DFT results

Cd3ZnS2Te2 (Cmm2), neutral Cd-on-Te antisite, 32-atom cell, from the pure elements / PBE+D4 (remark: doubtful: it includes the strain energy of another functional's geometry) / formation energy E$_{f}$: 2.10 eV
HfPt2S5Te (Cm) / PBE+D3(BJ) / volume per atom: 20.6 Å^3/atom
Ge$_{2}$NiPd (Pmn2$_{1}$, no. 31), (100) surface, 5.3 Å film / DFT-PBEsol / electron work function: 4.43 eV
Hf3TiN4 (Pm-3m) / rev-vdW-DF2 / average DOS within approximately ±0.4 eV of the Fermi level: 0.364 states/eV per atom
SnGeO4 (P-421m), (100) surface, 7.0 Å film / DFT-PBE / ionization potential (IP): 8.02 eV
Fe2PtPd (P4/mmm) / PET-OMat-S (machine-learned potential) / Hill-averaged shear modulus G$_{H}$: 82.66 GPa / Hill-averaged Young's modulus: 212.0 GPa / c$_{11}$: 297.4 GPa / c$_{12}$: 43.29 GPa / c$_{13}$: 130.1 GPa / c$_{33}$: 265.4 GPa
gamma-CuTi (P4/nmm, no. 129), (001) surface, 5.8 Å film / DFT (LDA) / DOS at E$_{F}$: 2.741 states/eV per atom
C$_{2}$SiTi (P3m1, no. 156), neutral Si vacancy (site 3 of 4), 48-atom cell / DFT-PBEsol / mean outward displacement of first-shell atoms from the defect site: 0.425 angstrom / maximum atomic displacement in the host lattice: 0.536 angstrom
wurtzite gallium antimonide (P6$_{3}$mc, no. 186), (10$\bar{1}$0) surface, 7.6 Å film / DFT-PBEsol / ionization potential (IP): 4.58 eV; vs measured: GaSb (F-43m): ionisation energy = 4.8 eV (photoemission threshold)
cubic SrHfO3 (Pm-3m) / PBE+U / calculated band gap: 3.67 eV; vs measured: band gap = 6.1 eV (cubic perovskite)
BiI$_{2}$SbSe$_{2}$ (P2$_{1}$/m, no. 11) / PET-OMat-S+D3(BJ) (machine-learned potential) / bulk modulus B: 20 GPa
As$_{2}$PdPtSr (Cmme, no. 67), Ag atom occupying a Pt lattice site, 1 in 6 / SCAN (remark: doubtful: it includes the strain energy of another functional's geometry) / substitutional energy: 1.51 eV
SrPd3O4 (Pm-3n), P substituting for O, 1 in 16 / DFT-PBEsol / substitutional energy: 2.78 eV
LuF$_{3}$ (lutetium fluoride) (P$\bar{3}$c1, no. 165), neutral F vacancy (next to 9 F and 3 Lu), 24-atom cell / HSE06@PBE / calculated largest energy gap near the Fermi level: 7.280 eV / calculated energy gap between occupied and unoccupied states: 1.667 eV / total spin magnetic moment of the cell: 1 μ_B / maximum local spin moment: 0.080 μ_B
YScIn2N4 (P4/mmm), neutral N vacancy (next to 2 In and 4 Y), 32-atom cell / DFT (LDA) (remark: doubtful) / average DOS within approximately ±0.4 eV of the Fermi level: 0.093 states/eV per atom
full-Heusler Co2ZrGa (Fm-3m), (110) surface, 6.3 Å film / DFT-PBEsol / ⟨d$_{NN}$⟩: 2.492 angstrom / film thickness measured between the outermost atomic centers: 4.366 angstrom / min. internuclear distance: 2.413 angstrom
MnP-type platinum silicide / DFT-PBEsol (remark: doubtful: it includes the strain energy of another functional's geometry) / formation energy: -0.73 eV per atom; vs measured: formation enthalpy = -120 kJ/mol (298.15 K)
S$_{5}$SeW$_{3}$ (Cm, no. 8), 2D sheet, 1 layer / r2SCAN+D3(BJ) / calculated band gap: 1.93 eV
Be$_{3}$SSe$_{2}$TeZn (Cm, no. 8) / RPBE (remark: doubtful) / Hill-averaged shear modulus G$_{H}$: 41.21 GPa / Hill-averaged Young's modulus: 108.8 GPa / highest Γ-point phonon frequency of the simulation cell: 753.2 cm⁻¹
ReMoS2Se2 (C2/m), sheet, 1 layer / PBE+D3(BJ) / cleavage energy E$_{cl}$: 0.62 J m-2
InSb (indium antimonide), (110) surface, 9.1 Å film / DFT (LDA) / ⟨d$_{NN}$⟩: 2.788 angstrom / film thickness measured between the outermost atomic centers: 7.480 angstrom / min. internuclear distance: 2.775 angstrom
In$_{3}$La (Pm$\bar{3}$m, no. 221), neutral La-on-In antisite, 32-atom cell / DFT-PBE / average DOS within approximately ±0.4 eV of the Fermi level: 0.525 states/eV per atom
Nb5Se4 (I4/m), neutral Nb-on-Se antisite, 27-atom cell, Nb-rich / optB88-vdW (remark: doubtful: it includes the strain energy of another functional's geometry) / formation energy E$_{f}$: 1.60 eV
awaruite (FeNi$_{3}$), (111) surface, 8.1 Å film / DFT-PBEsol / specific surface energy: 2.37 J m-2
hexagonal Na3Bi (P63/mmc), (10-10) surface, 4.7 Å film / LAK / ionization potential (IP): 2.77 eV
AlAsGaP (P3m1, no. 156), S atom occupying an As lattice site, 1 in 9 / PBEsol+D3 (remark: doubtful) / total spin magnetic moment of the cell: 0.000 μ_B / maximum local spin moment: 0.000 μ_B
BeS$_{2}$SeZn$_{2}$ (Imm2, no. 44), (010) surface, 5.6 Å film / PBE0@PBE / ionization potential (IP): 6.76 eV
PtNiGeSi (P21/m), (010) surface, 7.2 Å film / PW91 / average DOS within approximately ±0.2 eV of the Fermi level: 0.555 states/eV per atom
AgCuIn$_{4}$ (I422, no. 97), neutral Cu-on-In antisite, 24-atom cell, from the pure elements / PET-OMat-S (machine-learned potential) / formation energy E$_{f}$: 0.50 eV
HfO$_{8}$Ti$_{2}$Zr (P1, no. 1) / HSEsol / calculated band gap: 4.46 eV
H$_{4}$MnNa (Cmmm, no. 65) / DFT-PBEsol / volume per atom: 9.8 Å^3/atom
InTe (indium monotelluride), Pb atom occupying an In lattice site in a sheet, 5.56% Pb / DFT-PBEsol (remark: doubtful: the k-mesh, or the interpolation on it, may be too coarse) / electron work function: 4.50 eV